Simulation summary

PBEsol gives Pt₅Se₂S₂ (Pc, #7) a DOS within ~0.4 eV of E_F of 0.317 states/eV per atom and a Pt₅Se₄–Pt₅S₄ mixing energy (P21/c endmembers as reference) of 5.678 meV atom⁻¹.
PBEsol gives the Zn_{Al} defect in Al₂NiPtCo₄ (C2/m, #12) (site fraction 1/8) a lattice constant a of 8.148 Å, a lattice parameter b of 3.580 Å, a c lattice constant of 7.101 Å, an average distance from the impurity site to the 12 nearest atoms of 2.545 Å and a relative change in volume per atom of 0.052 %.
PBEsol predicts that the (110) surface of NbTaSi (Fmmm, #69) (4.4 Å thick film) has a DOS within ~0.2 eV of E_F of 0.740 states/eV per atom.
PET-OMat-S (machine-learned potential) predicts that Co₁₂TiTa₃ (Immm, #71) has a formation energy from the elements of -0.17 eV/atom.
PBEsol gives the (10-10) surface of HfAgZn (P-62m) (6.7 Å film) a surface formation energy of 1.80 J m-2.
r2SCAN predicts that a neutral Al vacancy (next to 13 Cu and 1 Ru) in RuCu8Al3 (P3m1) (48-atom cell, from the pure elements) has an energy of formation of 2.10 eV.
r2SCAN gives Cu₂Mg₂Ca (Cmc2₁, #36) (remark: doubtful) a DOS within ~0.2 eV of E_F of 0.437 states/eV per atom.
r2SCAN predicts that ordered Ba₀.₅Sr₀.₂₅Ca₀.₂₅S (Cmmm, #65) has a G_H of 30.17 GPa, a Young's modulus (Voigt–Reuss–Hill average) of 75.14 GPa, a Sr₃CaS₄–Ba₃CaS₄ mixing energy (Cmmm endmembers as reference) of 38.37 meV atom⁻¹, a polycrystalline Poisson's ratio ν (Hill average) of 0.245, a longitudinal sound velocity v_l (polycrystalline) of 4.902 km/s and a transverse sound velocity v_t of the polycrystalline aggregate of 2.847 km/s.
r2SCAN gives the (001) surface of MgV4S8 (F-43m) (14.6 Å film) a calculated energy gap of 0.44 eV.
HSE12 predicts that a (010) surface slab of Hg₄BeTe₅ (ca. 9 Å thick, in the ordered crystal's own setting) has a calculated smallest direct gap of 1.819 eV.
rMS-RPBEl gives a (0001) film of Mg4PdAu2 (about 15 Å thick (on the ordered crystal's own axes), with Al for the outermost Mg) a calculated energy gap of 0.00 eV.
PBEsol gives In4Ga3As4Sb3 (R3m) a G_H of 26.96 GPa, a Young's modulus (Voigt–Reuss–Hill average) of 69.00 GPa, a C11 of 91.65 GPa, a C12 of 32.54 GPa and a C13 of 29.18 GPa.
Experimentally, NaO (P-62m) has a volume of 12.48 Å³/atom (diffraction). PBEsol gives disodium peroxide (NaO) (Cmce, #64) a cell volume per atom of 12.9 Å³/atom.
PBEsol gives the (0001) surface of In₃ZrHf₃ (P6₃/m, #176) (10.0 Å thick film) a DOS within ~0.2 eV of E_F of 1.097 states/eV per atom.
PBEsol gives the neutral v_{Ge} defect (site 1 of 3) in Ge₅Se₆ (C2/m, #12) (33-atom simulation cell) a DOS within ~0.4 eV of E_F of 0.443 states/eV per atom.
PBEsol predicts that ordered AlP₀.₇₅As₀.₂₅ (P3m1, #156) has a bulk modulus B_0 of 83 GPa.
HISS gives Nb₂Ta₄Si₂C₇P (Cm, #8) (pair in the middle configuration) a DOS within ~0.4 eV of E_F of 0.233 states/eV per atom.
r²SCAN+D3(BJ) gives I substituting for S (site 3 of 7) in TaW3S7Te (P1) (1 in 14) an energy of substitution of 0.94 eV.
r2SCAN gives the (100) surface of In₅Ti₂Zr (I4/mmm, #139) (4.3 Å thick film) a surface formation energy of 1.27 J m-2.
HSE06 predicts that the Sb_{Ge} defect in In₂CdGeAs₄ (I-42m, #121) (site fraction 1/4) has a calculated energy separation between the highest filled and lowest empty states of 0.000 eV.
PBEsol predicts that Co₄Fe₃Mn₅Si₄ (P-43m, #215) (remark: doubtful) has a cell volume per atom of 10.6 Å³/atom.
HSE06 predicts that a neutral Ge vacancy in Ti2Pd9Ge (P4/mmm) (48-atom cell, from the pure elements) (remark: doubtful: it includes the strain energy of another functional's geometry) has an energy of formation of 2.11 eV.
r²SCAN+SOC predicts that the (110) surface of Pt₃V₂ (I4/mmm, #139) (5.7 Å thick film) has an E_vac − E_F of 5.00 eV.
PBEsol predicts that Ti3InO (Cmcm) has a formation energy from the elements of -1.25 eV/atom.